Calculated properties

Calculations on a neutral gallium-on-copper antisite defect (Ga_Cu) (4-fold site) in Ga4ZnCu3Ca2 (space group P-4m2, No. 115) (30-atom simulation cell, with respect to the elemental phases) with BEEF-vdW (remark: doubtful: it includes the strain energy of another functional's geometry) yield a defect formation energy of -0.21 eV.

Calculations on the (110) surface plane of ordered YIn0.2Al0.8 (space group P4/mmm, No. 123) (5.1 Å thick layer) with HSE06 (remark: doubtful: it includes the strain energy of another functional's geometry) yield a surface energy per unit area of 1.07 J/m².

Calculations on substitutional nitrogen on the sulfur site (N_S) in Sn2ZrS6 (space group P-31m, No. 162) (1/18 substitution) with LDA (remark: doubtful: it includes the strain energy of another functional's geometry) yield a substitutional energy of 1.90 eV.

With MACE-MPA-0 (machine-learned potential), we obtain for the (100) surface plane of Th2NBiO (space group I-4m2, No. 119) (6.1 Å thick layer) a surface energy per unit area of 1.04 J/m².

With r²SCANh, we obtain for ordered MoS1.25Se0.75 (space group P3m1, No. 156) a calculated largest Eg near the Fermi energy of 0.571 eV and a calculated gap between the highest occupied and lowest unoccupied levels of 0.571 eV.

Calculations on substitutional aluminum on the cadmium site (Al_Cd) in Zn2CdMgS4 (space group P3m1, No. 156) (1/4 substitution) with r2SCAN yield a calculated largest Eg near the Fermi energy of 2.517 eV and a calculated gap between the highest occupied and lowest unoccupied levels of 0.000 eV.

With HSE06, we obtain for silver aluminium telluride (space group P-4m2, No. 115) a volume per atom of 30.7 Å^3/atom. As measured, AgAlTe2 (I-42d) has a volume of 29.31 Å³/atom (diffraction).

With MACE-MPA-0 (machine-learned potential), we obtain for Z-phase CrTaN (space group P4/nmm, No. 129) an isotropic shear modulus μ (Hill approximation) of 122.5 GPa, a Young's modulus E in the Hill approximation of 318.8 GPa, a C11 of 501.7 GPa, a C12 of 231.1 GPa, a C13 of 167.8 GPa and a C33 of 339.6 GPa.

With HSE06, we obtain for CsVSe2 (space group C2/c) a net spin moment of 0.50 μB/atom.

Calculations on Au4TiMg (space group Cmmm, No. 65) with WC yield a density of states within about 0.2 eV of the Fermi energy of 0.388 states/eV per atom.

With PBEsol, we obtain for Y3C2 (space group R-3m, No. 166) a ΔHf of -0.32 eV per atom.

With MACE-MPA-0 (machine-learned potential), we obtain for a neutral cobalt-site vacancy (V_Co) in Zn2Co2Ir2TiHf (space group P-4m2, No. 115) (32-atom simulation cell, with respect to the elemental phases) a defect formation energy of 0.67 eV.

With HSE06, we obtain for Cs2PbGeSb2 (space group Cm) a calculated band gap of 0.50 eV.

With MS0, we obtain for AlNb6Si2C3 (space group Cmcm, No. 63) (remark: doubtful: the average over energy may be far from the value at the Fermi level itself, and can even change the other way) a density of states within about 0.4 eV of the Fermi energy of 0.370 states/eV per atom.

Calculations on a neutral sulfur-site vacancy (V_S) (3-fold site) in ordered In0.5Al0.5S (space group Pnma, No. 62) (32-atom simulation cell, with respect to the elemental phases) with MACE-MPA-0 (machine-learned potential) (remark: doubtful: it includes the strain energy of another functional's geometry) yield a defect formation energy of 3.48 eV.

With PET-OMat-S (machine-learned potential), we obtain for Fe2Pt2Ni3 (space group I4/mmm) a lowest zone-center optical phonon frequency (negative if imaginary) of 47.82 cm^-1.